First-principles data

LaY$_{3}$Hf$_{4}$O$_{14}$ (lanthanum yttrium hafnium oxide) [No. 166], (0001) biaxial strain, ε = -1.5%; PBEsol; direction-averaged in-plane stress σ$_{ip}$ (positive for tension) -5.567 GPa
AgPb2As3 [Cc], on the lattice of AgGe2As3; r²SCAN; nearest-neighbor distance averaged over all atoms 2.648 Å; average Pb-site bond length (4 nearest neighbors) 2.964 Å
ordered Ga$_{0.75}$Al$_{0.25}$Te$_{0.25}$Se$_{0.75}$ [No. 156], at a pressure of 2 GPa; r²SCAN+D3(BJ); calculated lowest direct bandgap 1.011 eV
epsilon-cobalt [No. 213], (001) biaxial strain, ε = -3.6%; HISS (remark: doubtful: the cells may be in different spin or electronic states, so their differences needn't come from the stated change); net spin moment 1.82 μB/atom; vs experiment: unstrained Co (P63/mmc): saturation moment per atom = 1.72 μB (single crystal, Magnetization curves down to 2.4 K)
Ge$_{2}$Pb$_{7}$C$_{3}$ [No. 8]; r²SCAN; volume per atom 24.6 Å³/atom
HfSn$_{3}$S$_{7}$Se [No. 160], (0001) biaxial strain, ε = -0.8%; SCAN; hole eff. mass (directional harmonic avg.) 0.988 m_e
intermetallic Re$_{6}$CoNi [No. 187], at the lattice parameters of Cu$_{6}$CoNi; PBEsol; power reflection coefficient at 589 nm 70.61 %; index of refraction at 589 nm 3.846; optical constant k at λ = 589 nm 5.373; index of refraction at 193 nm 1.694; optical constant k at λ = 193 nm 3.279
K$_{4}$CuP$_{2}$ (potassium copper phosphide) [No. 166]; PET-OMat-S (machine-learned potential); elastic constant C$_{44}$ 5.91 GPa; Poisson's ratio from the Hill-averaged bulk and shear moduli 0.289; aggregate compressional wave velocity V$_{P}$ 3.796 km s⁻¹; isotropic aggregate V$_{S}$ 2.067 km s⁻¹; Debye temperature (elastic) 211.9 K
intermetallic Sc$_{2}$Rh$_{4}$ZnSn [No. 166]; HSE06; volume per atom 15.5 Å³/atom
VIr$_{2}$NbO$_{8}$ (vanadium iridium niobium oxide) [No. 35]; PET-OMat-S (machine-learned potential); volume per atom 11.2 Å³/atom
Ag2Zn2AlGaSe6 [P1]; r²SCAN+D3(BJ); calculated lowest direct bandgap 0.905 eV
KNiGaF$_{6}$ (potassium nickel gallium fluoride) [No. 149], 120° spiral magnetic order; HSEsol; max. atomic spin moment m$_{s}$ 1.780 μ_B
ordered Ba$_{0.5}$Ca$_{0.5}$Ta$_{0.5}$Nb$_{0.5}$O$_{3}$ [No. 216]; MACE-MPA-0 (machine-learned potential) (remark: without LO-TO splitting); maximum zone-center phonon frequency (no LO-TO splitting) 705 cm-1
intermetallic Ni$_{2}$FeCo [No. 119]; MEAM (force field); bulk modulus B$_{0}$ 193 GPa
intermetallic Sr$_{5}$Pt$_{2}$Sn [No. 140]; HSE06; calculated band-gap energy 0.00 eV
Al$_{6}$AsSb$_{5}$ [No. 25]; HSE06; calculated lowest direct bandgap 1.527 eV
W$_{5}$Ge$_{3}$ (tungsten germanide) [No. 140], (001) biaxial strain, ε = -1%; r²SCAN; lattice parameter a 9.729 Å; lattice constant c 5.068 Å; crystallographic density D$_{x}$ 15.75 g/cc; nearest-neighbor distance averaged over all atoms 2.553 Å; shortest Ge–neighbor distance in the first coordination shell 2.534 Å; longest Ge–X distance (X = first-shell neighbor) 2.872 Å; vs experiment: W5Ge3 (D8l Cr5B3-type, I4/mcm): a = 6.25, c = 11.72 Å (high-pressure synthesised phase)
WRu2Pt [Amm2], -3% biaxial strain in the (001) plane; r²SCAN; volume per atom 14.2 Å³/atom
intermetallic Sc$_{3}$Sn [No. 221]; r²SCAN; average DOS within approximately ±0.2 eV of the Fermi level 2.011 states/eV per atom; ⟨v$_{F}$⟩ 2.051 10⁵ m/s; G$_{Hill}$ 29.58 GPa; Young's modulus E in the Hill approximation 77.43 GPa; elastic constant C$_{11}$ 91.51 GPa; elastic constant C$_{12}$ 55.37 GPa
Cs3TaO4 [I-42m]; LDA; hole eff. mass (directional harmonic avg.) 2.576 m_e
YMoN3 [Ama2]; DD-r²SCANH; calculated band-gap energy 2.03 eV
Ca$_{2}$VInAl$_{2}$S$_{8}$ [No. 111]; r²SCAN+rVV10; net spin moment 0.14 μB/atom
Fr2AgCl6 [Fm-3m]; PET-MAD-S 1.6 (machine-learned potential); aggregate compressional wave velocity V$_{P}$ 2.769 km s⁻¹; isotropic aggregate V$_{S}$ 1.264 km s⁻¹; Debye temperature (elastic) 136.3 K
intermetallic Li$_{2}$CdIn [No. 225]; PBEsol; calculated band-gap energy 0.00 eV